First-principles data

With PBEsol, we obtain for In₂ScAlN₄ (space group R3m) (-1% biaxial strain in the (0001) plane) a lattice constant a of 3.132 Å, a lattice constant c of 31.08 Å, a density of 6.750 g/cm³, a mean distance to the nearest neighbour of 2.198 Å, a shortest distance from Al to its first shell of neighbours of 2.112 Å and a longest distance from Al to its first shell of neighbours of 2.131 Å.
With PBE, we obtain for Fe₆GaBi (space group P-6m2) (spins ferromagnetic) a lattice constant a of 5.444 Å, a lattice constant c of 4.290 Å, a density of 9.255 g/cm³ and a mean distance to the nearest neighbour of 2.544 Å.
With PBEsol, we obtain for Fe2PtNi5 (space group Cmmm) a lattice constant a of 7.141 Å, a lattice constant b of 7.144 Å, a lattice constant c of 3.544 Å, a density of 11.03 g/cm³ and a mean distance to the nearest neighbour of 2.468 Å.
Experimentally, VFe (Pm-3m) has a = 2.91 Å (diffraction). With PBEsol, we obtain for CsCl-type VFe a lattice constant a of 2.838 Å, a density of 7.757 g/cm³ and a mean distance to the nearest neighbour of 2.458 Å.
Calculations on LaScNb₂O₈ (space group I-4) with PBE yield a lattice constant a of 5.236 Å, a lattice constant c of 11.15 Å, a density of 5.406 g/cm³ and a mean distance to the nearest neighbour of 1.954 Å.
With PBE, we obtain for Fe₁₄CoNi (space group Cmmm) (-0.5% biaxial strain in the (001) plane) a lattice constant a of 5.660 Å, a lattice constant b of 8.015 Å, a lattice constant c of 8.088 Å, a density of 8.141 g/cm³, a mean distance to the nearest neighbour of 2.452 Å and a shortest distance from Co to its first shell of neighbours of 2.451 Å.
Experiment gives Ho2CoGa8 (P4/mmm) a = 4.219, c = 10.994 Å (tetragonal Ho2CoGa8 type, 300 K, powder XRD). Calculations on Ho₂CoGa₈ (space group P4/mmm) with PBE yield a lattice constant a of 4.231 Å and a lattice constant c of 11.10 Å.
Calculations on Ta₈CN₇ (space group Pm) (+1.5% uniaxial strain along [100]) with r²SCAN yield a lattice constant a of 5.702 Å, a lattice constant b of 6.429 Å, a lattice constant c of 5.711 Å, a density of 12.36 g/cm³, a mean distance to the nearest neighbour of 2.057 Å and a shortest distance from N to its first shell of neighbours of 2.016 Å.
Calculations on YLuO3 (space group P3m1) (+1.6% uniaxial strain along [0001]) with PBEsol yield a lattice constant a of 3.570 Å, a lattice constant c of 5.807 Å, a density of 8.082 g/cm³, a mean distance to the nearest neighbour of 2.221 Å, a shortest distance from Y to its first shell of neighbours of 2.174 Å and a longest distance from Y to its first shell of neighbours of 2.501 Å.
Calculations on an atomically thin sheet of GaNbS₂Se₂ with PBE yield a lattice constant a of 3.566 Å, a lattice constant b of 6.606 Å, a mean distance to the nearest neighbour of 2.409 Å and a height between the outermost atoms of 3.169 Å.
With r2SCAN+D3(BJ), we obtain for MgCd₂SnO₄ (space group Amm2) (-2% uniaxial strain along [010]) a lattice constant a of 3.739 Å, a lattice constant b of 6.755 Å, a lattice constant c of 9.302 Å, a density of 6.105 g/cm³, a mean distance to the nearest neighbour of 2.046 Å and a shortest distance from Mg to its first shell of neighbours of 1.939 Å.
With LDA, we obtain for Ti₄CN₃ (space group Pmmm) (-1% biaxial strain in the (010) plane) a lattice constant a of 2.942 Å, a lattice constant b of 4.207 Å, a lattice constant c of 5.888 Å, a density of 5.594 g/cm³, a mean distance to the nearest neighbour of 2.077 Å and a shortest distance from C to its first shell of neighbours of 2.075 Å.
With PBEsol, we obtain for GeSiO4 (space group P63) (+3% uniaxial strain along [0001]) a lattice constant a of 5.016 Å, a lattice constant c of 9.174 Å, a density of 2.736 g/cm³, a mean distance to the nearest neighbour of 1.649 Å, a shortest distance from Ge to its first shell of neighbours of 1.744 Å and a longest distance from Ge to its first shell of neighbours of 1.745 Å.
With PBE+U, we obtain for CaCr₂Nb₂O₉ (space group Aea2) a lattice constant a of 5.484 Å, a lattice constant b of 24.37 Å and a lattice constant c of 5.510 Å.
Calculations on ordered Hf₀.₇₅Zr₀.₂₅O₂ (space group Pmm2) with PBE yield a lattice constant a of 3.598 Å, a lattice constant b of 7.193 Å, a lattice constant c of 5.241 Å, a density of 9.239 g/cm³, a mean distance to the nearest neighbour of 2.066 Å and a shortest distance from O to its first shell of neighbours of 2.062 Å.
Calculations on In₂GaAlN₄ (space group I-4) with PBEsol yield a lattice constant a of 4.727 Å, a lattice constant c of 9.276 Å, a density of 6.126 g/cm³ and a mean distance to the nearest neighbour of 1.970 Å.